Calculated properties

compound & symmetry & case & method & result & measured \\
\hline
TiFePtNi & Pmmm & - & DFT (LDA) & density of states within about 0.2 eV of the Fermi level 0.640 states/eV per atom; mean Fermi velocity 2.939 10⁵ m/s; spin polarisation near the Fermi level -56.71 %; largest spin moment on one atom 1.678 μB & - \\
SiGe2C & P3m1 & - & r²SCAN+rVV10 & energy of formation 0.64 eV per atom & - \\
Pb$_{2}$TiSnO$_{6}$ & Pmm2 & (001) biaxial strain, ε$_{∥}$ = +1.5%, ε$_{⊥}$ = 0 & DFT (LDA) & theoretical smallest direct gap 1.742 eV & - \\
cubic EuTiO$_{3}$ & - & uniaxially strained by +2% along [110] & DFT-PBE & largest spin moment on one atom 6.497 μB; energy relative to the unstrained cell 3.392 meV/atom; uniaxial stress, positive in tension 4.699 GPa & - \\
Al$_{4}$NP$_{3}$ & R3m & - & PET-MAD-S 1.6 (machine-learned potential) & energy of formation -0.70 eV per atom & - \\
W$_{2}$MoO$_{9}$ & Cmmm & - & HSE06@PBE & theoretical band gap 1.83 eV & - \\
anatase (TiO$_{2}$) & - & uniaxially strained by +1% along [110] & DFT-PBEsol & lattice constant a 3.777 Å; lattice constant c 9.506 Å; density 3.913 g/cm³; mean distance to the nearest neighbour 1.930 Å; shortest distance from O to its first shell of neighbours 1.930 Å; longest distance from O to its first shell of neighbours 1.977 Å & unstrained TiO2 (I41/amd): a = 3.785, c = 9.494 Å (powder XRD); unstrained TiO2 (anatase, I41/amd): density 3.893 g/cm³ (298 K, X-ray diffraction) \\
Mg$_{3}$Cd$_{3}$S$_{5}$Se & P3m1 & - & PET-OMAD-S (machine-learned potential) & bulk modulus 76 GPa & - \\